Compound & Space group & Case & Method & Remark & Top optical phonon [cm⁻¹] & experiment \\
\hline
SrNi2As2 & I4/mmm & +1% biaxial strain in the (001) plane & GGA-PBE & without LO-TO splitting & 218 & - \\
zinc-blende SiGe & - & - & DFT-LDA & without LO-TO splitting & 416 & Si0.5Ge0.5 (diamond-type random alloy, Fd-3m): highest zone-centre phonon = 490 cm⁻¹ (film, 300 K, Raman scattering) \\
Ba2SnPbO6 & Fm-3m & +2% biaxial strain in the (001) plane, other dimensions held & PET-MAD-S 1.6+D3(BJ) (machine-learned potential) & without LO-TO splitting & 688 & - \\
C7 Si1 & P-43m, no. 215 & +1% (001) biaxial strain & GGA-PBE & without LO-TO splitting & 1195 & - \\
CsPbCl3 & Pm-3m & on the lattice of CsPbBr3 & PET-OMAD-S (machine-learned potential) & without LO-TO splitting & 68 & - \\
Al3InN4 & Pm-3m & at 3 GPa & DFT-LDA & without LO-TO splitting & 767 & - \\
Al3PAs2 & Imm2 & - & PET-OMat-S (machine-learned potential) & without LO-TO splitting & 409 & - \\
titanium(IV) oxide-II & - & +1% [001] uniaxial strain, lateral dimensions fixed & GGA-PBEsol & without LO-TO splitting & 797 & unstrained TiO2 (rutile, P42/mnm): highest zone-centre phonon = 826 cm⁻¹ (Raman) \\
Hf1 Mo1 Se5 & I4mm, no. 107 & - & PET-MAD-S 1.6 (machine-learned potential) & without LO-TO splitting & 292 & - \\
B1 C2 N1 & P2221, no. 17 & ε_[001] = +1%, uniaxial & GGA-PBEsol & without LO-TO splitting & 1234 & - \\
Al2NP & P3m1 & +2.4% biaxial strain in the (0001) plane, other dimensions held & GGA-PBE & without LO-TO splitting & 606 & - \\
Ge1 Hf1 O6 Zr1 & P3m1, no. 156 & - & MACE-MPA-0 (machine-learned potential) & without LO-TO splitting & 584 & - \\
ZrSi4C5 & R3m & - & GGA-PBE & without LO-TO splitting & 887 & - \\
Cu1 La1 Zn1 & Imm2, no. 44 & - & PBE+D3(BJ) & without LO-TO splitting & 183 & - \\
Ag1 Al3 & P4/mmm, no. 123 & - & GGA-PBE & without LO-TO splitting & 278 & - \\
Bi1 Sb1 Se3 & R3m, no. 160 & +0.5% (0001) biaxial strain & PBE+D3(BJ) & without LO-TO splitting & 191 & - \\